First-principles data

Crystal, Symmetry, System, experiment, Theory, Remark, Result
Si3GeSn2, Imm2, "(010) surface, 8.3 Å film, hydrogen-capped", -, PET-OMAD-S (machine-learned potential), -, surface energy referenced to the bulk and molecular H₂ 0.257 J m⁻²
BiSbSTe₂, -, nanosheet, -, DFT (PBE), doubtful, IP 5.10 eV
TeSe, No. 3, -, -, HSE06+D3(BJ), doubtful: it includes the strain energy of another functional's geometry, enthalpy of mixing ΔH_mix with respect to pure P3121 tellurium and P3121 selenium 12.48 meV per atom
L10 CoPt, No. 123, "(110) surface plane, 5.7-Å-thick slab", -, rVV10, -, mean density of states in a window of roughly ±0.2 eV centred on E_F 1.500 states/eV per atom; spin polarization near E_F -67.25 %; largest single-site spin moment (m_max) 2.053 μ_B
ordered Cd₀.₅Hg₀.₅Te, -, "slab cut parallel to the (112̄0) plane, ~9 Å thick ({110} of the parent cubic lattice), outermost Te replaced by S", -, hybrid DFT (HSE06), -, calculated E_g^dir 1.267 eV
CrB-type zirconium monosilicide, -, "neutral Hᵢ center, Si-rich limit, 24-atom supercell", -, DFT (PBEsol), -, formation energy E_f -0.04 eV
B2 CoFe, -, "(110) surface plane, 10.1-Å-thick slab", -, DFT (LDA), -, net magnetization 2.21 μ_B/atom
zincblende aluminium phosphide, No. 216, -, -, GFN1-xTB (tight binding), -, isotropic shear modulus μ (Hill approximation) 36.62 GPa; E_Hill 93.15 GPa; elastic stiffness constant C11 101.4 GPa; elastic stiffness constant C12 51.42 GPa; elastic stiffness constant C44 47.29 GPa; Hill-averaged Poisson ratio 0.272
potassium aluminum molybdate (KAlMo₂O₈), No. 164, "neutral Moᵢ center, supercell of 36 atoms", -, vdW-DF-cx, -, total magnetization of the cell 2 μ_B; largest single-site spin moment (m_max) 1.820 μ_B
FeB-type titanium monosilicide, -, "(010) surface plane, 7.3-Å-thick slab", -, DFT (r2SCAN), -, E_vac − E_F 3.96 eV
NbSi₇C₈, No. 156, -, -, GFN1-xTB (tight binding), -, mean density of states in a window of roughly ±0.4 eV centred on E_F 0.221 states/eV per atom
YZnAsO, P4/nmm, "(100) surface, 7.9 Å film", bulk YZnAsO (P4/nmm): band gap 1.9 eV (optical), HSE06@PBE, -, calculated bandgap energy 1.60 eV
Al₃In₂As₃Sb₂, No. 8, -, -, DFT (PBEsol), -, energy relative to the composition-weighted average of In₅As₃Sb₂ and Al₅As₃Sb₂ in their Cm forms 12.34 meV per atom; orientationally averaged effective hole mass (harmonic average) 0.110 mₑ
TaNbAl6, C2/m, "neutral Ta-on-Al antisite (next to 8 Al, 2 Nb and 2 Ta), 24-atom cell", -, DFT (PBEsol), -, mean density of states in a window of roughly ±0.4 eV centred on E_F 0.293 states/eV per atom
CsCl-type VMn, -, -, -, DFT (PBE), -, mean density of states in a window of roughly ±0.2 eV centred on E_F 0.340 states/eV per atom; Fermi velocity averaged over the Fermi surface 5.290 10⁵ m/s
Na2CO3, C2/m, "B substituting for C, 25% B", -, r2SCAN+D3(BJ)-ATM, -, calculated width of the largest electronic gap close to E_F 4.382 eV; calculated ε(lowest unoccupied) − ε(highest occupied) 0.165 eV
BiSbTe3, R3m, "sheet, 1 layer", -, r2SCAN+rVV10, doubtful, conduction band minimum below the vacuum level 4.24 eV
S-MgCuAl₂, -, "(001) surface plane, 10.6-Å-thick slab", -, DFT (LDA), doubtful: it includes the strain energy of another functional's geometry, specific surface energy 1.64 J m⁻²
ordered Mg₀.₅Cd₀.₅Cl₂, No. 12, -, -, DFT (r2SCAN), -, calculated bandgap energy 4.60 eV
intermetallic TiTaRu₂, No. 123, -, -, DFT (PBEsol), -, atomic volume 14.8 Å³ per atom
ordered Si₀.₅Sn₀.₅, No. 166, "neutral V_Sn center (next to 3 Si and 1 Sn), Si-rich limit, 32-atom supercell", -, SevenNet-0 (machine-learned potential), -, formation energy E_f 2.39 eV
InGaNSb, No. 160, "(112̄0) surface plane, 3.9-Å-thick slab", -, DFT (PBEsol), -, specific surface energy 0.32 J m⁻²
CoAs2, P-1, "neutral Co vacancy, 36-atom cell, Co-rich", -, revPBE, doubtful: it includes the strain energy of another functional's geometry, formation energy E_f 2.32 eV
Si₂GeN₄, No. 74, -, -, rSCAN, doubtful: it includes the strain energy of another functional's geometry, energy relative to the composition-weighted average of Ge₃N₄ and Si₃N₄ in their Fd3̄m forms 55.96 meV per atom